Measurements on TaLaN2O (alloy, Imma) find a band gap of 2.0 eV (optical measurement). Calculations on TaLaN₂O [Ima2] with SG4 yield a calculated direct band gap of 1.282 eV. With r²SCAN+D3(BJ), we obtain for PtSeTe [P-3m1] (-2.25% uniaxial strain along [1-100]) a ⟨ε⊥⟩ of 1.044 %. With PET-OMat-S (machine-learned potential), we obtain for AuRh [I4₁/amd] a lowest optical phonon frequency at Γ (imaginary shown as negative) of 116.6 cm-1. Calculations on Ta₂Cs₂TeSSe₄ [P1] with r²SCAN yield a lowest optical phonon frequency at Γ (imaginary shown as negative) of 23.38 cm-1. Calculations on IrIn6 [P4/mmm] (at 1 GPa) with GGA-PBEsol (remark: doubtful) yield a DOS within ~0.2 eV of EF of 0.459 states/eV per atom. Calculations on Na2MgSiSe4 [I-42m] (on the lattice of Na2CdSiSe4) with HSEsol yield a calculated direct band gap of 3.180 eV. Calculations on PtAgSrSi₂ [I4̄m2] with GGA-PBEsol yield a DOS within ~0.2 eV of EF of 0.466 states/eV per atom, a Hill shear modulus of 49.37 GPa, a Young's modulus (Voigt–Reuss–Hill average) of 128.0 GPa, a C11 of 172.1 GPa, a C12 of 53.46 GPa and a C13 of 80.72 GPa. Calculations on RuB [P6₃/mmc] with r²SCAN yield a DOS within ~0.2 eV of EF of 0.741 states/eV per atom, an average band velocity magnitude at EF of 4.014 10⁵ m/s, a direction-averaged Drude plasma frequency of 6.321 eV, an intraband plasma energy for polarisation parallel to the basal plane of 5.430 eV, a c-axis Drude plasma frequency of 7.802 eV and a directionally averaged resistivity–mean free path product of 6.132 10⁻¹⁶ Ω m². With r²SCAN, we obtain for RhW₄ [R3̄m] a cell volume per atom of 15.6 A^3/atom. With MACE-MPA-0 (machine-learned potential), we obtain for Cd₃Hg₂ [C2/m] (remark: doubtful: it relaxed to a cell whose proportions differ from the given one's by over 8%) a ΔEf of 0.01 eV atom⁻¹. Calculations on PbIn2S2Te2 [R3m] with rVV10 yield a lowest optical phonon frequency at Γ (imaginary shown as negative) of -35.63 cm-1. With PBE0@PBE, we obtain for BiNaF₆ [R3̄] a calculated energy band gap of 6.07 eV. Calculations on Al₃In₂N₅ [I4̄m2] (keeping the In₂Ga₃N₅ lattice) with HSE yield a calculated direct band gap of 2.000 eV. Calculations on Cu₂TiY [P4/mmm] with GGA-PBEsol yield a magnetic moment per atom of 0.15 Bohr magnetons per atom. With r²SCAN+D3(BJ), we obtain for CaBi2ZrO6 [R3] a ΔEf of -2.44 eV atom⁻¹. Calculations on Zn₃BeS₂Se₂ [Amm2] with WC yield a reciprocal of the direction-averaged inverse hole effective mass of 0.346 mₑ.